YAgTe2 (P-421m) by r2SCAN+rVV10 -> cell volume per atom 29 Å^3/atom
Rb2PtAs2 (Cmcm) by r2SCAN meta-GGA -> cell volume per atom 31 Å^3/atom
rock-salt zirconium monosulfide by DFT (PBE) -> cell volume per atom 18 Å^3/atom; vs lab value: ZrS (P4/nmm): volume = 19.88 Å³/atom (diffraction)
RhIrGa2 (Fm-3m) by r2SCAN meta-GGA -> cell volume per atom 14 Å^3/atom
K2CaRuH6 (Fm-3m) by r2SCAN+rVV10 -> cell volume per atom 13 Å^3/atom
CuGaI4 (I-4) by r2SCAN meta-GGA -> cell volume per atom 38 Å^3/atom; vs lab value: volume = 35.91 Å³/atom (diffraction)
Ti2W4Al2C5 (P-6m2) by DFT (PBEsol) -> cell volume per atom 12 Å^3/atom
HgPbP14 (Pnma) by r2SCAN meta-GGA -> cell volume per atom 23 Å^3/atom; vs lab value: volume = 21.27 Å³/atom (diffraction)
Ti3Nb2Ge3 (Cm) by r2SCAN meta-GGA -> cell volume per atom 16 Å^3/atom
CaTi2O4Cl2 (I4/mmm) by rev-vdW-DF2 -> cell volume per atom 17 Å^3/atom
NaLuO2 (P63mc) by r2SCAN meta-GGA -> cell volume per atom 13 Å^3/atom
K2AgSbCl6 (P21/c) by r2SCAN+rVV10 -> cell volume per atom 27 Å^3/atom